Simulation summary

Crystal, Space group, Case, experiment, Functional, Remark, Result
Zn4KAs3, "P4/mmm, #123", -, -, r2SCANh, -, theoretical minimum vertical band gap 0.885 eV
CF4, "C2/c, #15", under 8 GPa pressure, -, vdW-DF2, -, theoretical minimum vertical band gap 9.726 eV
ScKFr2Cl6, "Fm-3m, #225", fixed Fr2KAlCl6 cell, -, SCAN, -, theoretical minimum vertical band gap 4.680 eV
Al5GaIn2N8, "Cm, #8", -, -, HSE, -, theoretical minimum vertical band gap 3.274 eV
PbBa4O5, "I4, #79", -, -, vdW-DF3-opt2, -, theoretical minimum vertical band gap 2.647 eV
ThCr2Si2-type Cu2BaS2, -, "+1.5% strain along [110], no Poisson relaxation", "unstrained Cu2BaS2 (α, Pnma): band gap = 2.3 eV", AM05, -, theoretical minimum vertical band gap 0.459 eV
AgAlSe2, Ama2, -, "AgAlSe2 (chalcopyrite, I-42d): band gap = 2.55 eV", HSE, -, theoretical minimum vertical band gap 0.565 eV
W2MoSe6, P-6m2, "+1.5% biaxial strain in the (0001) plane, other dimensions held", -, SCAN, -, theoretical minimum vertical band gap 1.274 eV
Ga4P2AsSb, "P3m1, #156", biaxially strained by +1.5% in the (0001) plane, -, r2SCANh, -, theoretical minimum vertical band gap 0.300 eV
orthorhombic-I ZrO2, -, biaxially strained by -1.6% in the (001) plane, "unstrained ZrO2 (monoclinic, P21/c): smallest direct gap = 5.3 eV (electron energy loss spectroscopy)", r²SCAN, -, theoretical minimum vertical band gap 4.407 eV
Sn4Mg4TeSSe6, "Cm, #8", fixed Mg4Zn4TeSSe6 cell, -, HSE, -, theoretical minimum vertical band gap 0.941 eV
CsNO2, "P3121, #152", -, -, HSE, -, theoretical minimum vertical band gap 4.491 eV
LiYBaSe3, "Cmcm, #63", -, -, r²SCAN, -, theoretical minimum vertical band gap 2.092 eV
YbRbS2, "P63/mmc, #194", -, -, HSE, 4f levels left out, theoretical minimum vertical band gap 4.168 eV; VRH shear modulus G 29.77 GPa; modulus of elasticity (Hill average) 74.00 GPa; elastic modulus C11 92.99 GPa; elastic modulus C12 29.28 GPa; elastic modulus C13 24.51 GPa
C12H10Cl2ZnN2O4, "P-1, #2", uniaxial strain ε = +3% along [100], -, rVV10, -, theoretical minimum vertical band gap 2.453 eV
BiAgTe2, "R3m, #160", -, "BiAgTe2 (rocksalt (B1), Fm-3m): band gap = 0.3 eV", GW (G0W0 from HSE06), -, theoretical minimum vertical band gap 1.185 eV